* MnP-type FeP, +4.5% biaxial strain in the (001) plane: PET-OMat-S (machine-learned potential) average volume per atom 12 Å³ per atom; vs lab value: unstrained FeP (Pnma): volume 11.80 Å³/atom (diffraction)
* Ac3Ge in P63/mmc, on the lattice of Ac3Si: AM05 (remark: doubtful) DOS near E_F (about ±0.2 eV) 1.073 states/eV per atom
* ilmenite-type ZnSnO3 in R-3: PBE ΔE relative to Cm -133.8 meV atom⁻¹
* MgCdIn4S8 in F-43m: PET-OMAD-S (machine-learned potential) lowest zone-center optical phonon frequency (negative if imaginary) 51.29 1/cm
* FePdAs in P-62m: MACE-MPA-0 (machine-learned potential) (remark: not the ground state) formation enthalpy 0.0 eV/atom
* MnCoSi in P63/mmc: PBEsol formation enthalpy -0.5 eV/atom
* Li2FeSiO4 in Pmn21: PBE+U magnetic moment per atom 0.5 μB per atom
* cubic MgZrF6, at 5 GPa: PBE ε(0) 6
* PdCu2Sn in P-6m2: rSCAN (remark: doubtful: it includes the strain energy of another functional's geometry) formation enthalpy 0.1 eV/atom
* NiAg2 in I4/mmm: LDA average band velocity magnitude at E_F 4.812 10⁵ m/s
* ordered Cd0.75Zn0.25F2, freestanding sheet: HSE06@PBE ionisation energy 10.4 eV
* In4GeO8 in C2/m: PBE (remark: doubtful) hole eff. mass (directional harmonic avg.) 6.223 mₑ
* Y3Sc2InN6 in Cm, +2% biaxial strain in the (001) plane: PBEsol strain-induced change in total energy 11.59 meV atom⁻¹, average in-plane normal stress (+ tensile, − compressive) 7.080 GPa
* ordered Ga0.6Al0.4P in R3m, on the lattice of Ga3Al2As5: PBE0 calculated smallest direct gap 2.403 eV
* L10 CoPd, spins alternating (100) planes: PBE magnetic moment per atom 0.0 μB per atom; vs lab value: CoPd (Fm-3m): saturation moment per atom 1.16 μB (extrapolated to 0 K and infinite field, magnetic induction)
* IrCo2Ni in P4/mmm: r2SCAN (remark: doubtful) average volume per atom 12 Å³ per atom
* Ti2IrCo2Al in Amm2, +0.75% biaxial strain in the (100) plane: PBEsol a-axis length 3.827 Å, b 3.791 Å, c-axis lattice parameter 10.92 Å, mass per unit volume 9.072 g/cm3, nearest-neighbor distance averaged over all atoms 2.527 Å, smallest first-neighbour distance of aluminum 2.574 Å
* ScYAl2O6 in P-3m1: PBE calculated VBM–CBM gap 4.0 eV
* V3Mn3Ga2N2 in P-4m2, -1% biaxial strain in the (110) plane: MACE-MPA-0 (machine-learned potential) average volume per atom 12 Å³ per atom
* wurtzite InAs in P63mc: LDA (remark: without LO-TO splitting) highest Γ-point phonon frequency 216 1/cm; vs lab value: InAs (P63mc): highest zone-centre phonon 217.2 cm⁻¹ (nanostructure, 78 K, Raman scattering)
* wurtzite AlAs: PBEsol elastic constant C33 146.8 GPa, elastic constant C44 30.95 GPa, ν_H 0.277, calculated Vickers hardness (empirical relation) 5.738 GPa, longitudinal sound speed in the polycrystalline material 5.772 km/s, speed of sound (shear waves, polycrystal) 3.208 km/s; vs lab value: AlAs (F-43m): longitudinal speed of sound 5.7 km/s (approximate, derived from GaAs/AlAs superlattice line frequencies with elastic model, along growth axis, Raman folded acoustic phonons); AlAs (zincblende, F-43m): Poisson's ratio 0.3, Vickers hardness 5 GPa
* MgPb3 in Pm-3m: MACE-MPA-0 (machine-learned potential) (remark: without LO-TO splitting) highest Γ-point phonon frequency 112 1/cm
* AlVO4 in Cmmm: PW91 (remark: doubtful: the gap is so narrow that the bands may be inverted) effective mass of electrons 0.86 mₑ
* ordered In0.25Ga0.75Te0.5Se0.5 in P3m1: SevenNet-0+D3(BJ) (machine-learned potential) average volume per atom 28 Å³ per atom
* TaVSe5 in I4mm: PBE a-axis length 6.662 Å, c-axis lattice parameter 11.91 Å, mass per unit volume 3.939 g/cm3, nearest-neighbor distance averaged over all atoms 2.374 Å, smallest first-neighbour distance of selenium 2.342 Å, d_max from Se to its first coordination shell 2.482 Å
* SnSi3C2Ge2 in Pm: MS2 DOS near E_F (about ±0.2 eV) 0.221 states/eV per atom
* Al2CS in R3m: PBEsol average volume per atom 15 Å³ per atom
* PtPdSe4 in P21/c: PBEsol average volume per atom 22 Å³ per atom
* ZnSiN2 in P-6m2, at 3 GPa: PBE+D3(BJ) DOS near E_F (about ±0.2 eV) 0.264 states/eV per atom, average band velocity magnitude at E_F 5.232 10⁵ m/s
* Pb2Ag2CTe in P-6m2: PBEsol mass per unit volume 9.202 g/cm3, nearest-neighbor distance averaged over all atoms 2.694 Å, a-axis length 4.379 Å, c-axis lattice parameter 8.364 Å, avg. NN distance at the Pb site (6 neighbors) 3.024 Å
* TiSn2S6, sheet, +1.5% biaxial strain in its plane: LDA EA 6.1 eV
* VPtS4 in P2/m, at 1 GPa: HSE06 magnetic moment per atom 0.2 μB per atom